formula, space group, system, theory, remark, result, experiment
CrMnRh6, "P-6m2, hexagonal", "neutral interstitial B atom (B_i), 24 atoms per supercell, pure elements as reference", r2SCAN, -, E_f 0.62 eV, -
hexagonal MnCoGe, P63/mmc, "Si substituting for Ge, 1 in 12", PBEsol, -, substitution energy E_sub -0.70 eV, -
InGa3Al2As6, "C2, monoclinic", "(100) surface, thickness t = 18.2 Å", PET-OMat-S (machine-learned potential), -, surface energy per unit area 0.61 J/m², -
NbWS2Se2, P3m1, "As substituting for Se (site 3 of 4), 1 in 16", rVV10, -, DOS near EF (about ±0.4 eV) 0.413 states/eV per atom, -
AlN, P42/mnm, -, HSE12s, -, computed minimum vertical band gap 5.423 eV, "AlN (F-43m): smallest direct gap 5.93 eV (film, spectroscopic ellipsometry)"
Mn2As, -, "slab model of the (110) surface, ~8 Å thick", PBEsol, doubtful, net spin moment 0.29 μ_B/atom, -
NaGaO2, "I-42d, tetragonal", "substitutional Li impurity at the Na site (Li_Na), substituted fraction x = 1/8", MS0, -, computed maximum bandgap in the neighbourhood of the Fermi energy 3.296 eV; computed energy gap between occupied and unoccupied states 3.296 eV, -
Pt2Cu3Al2, R3m, "(11-20) surface, 4.1 Å film", r2SCAN, -, work function 4.72 eV, -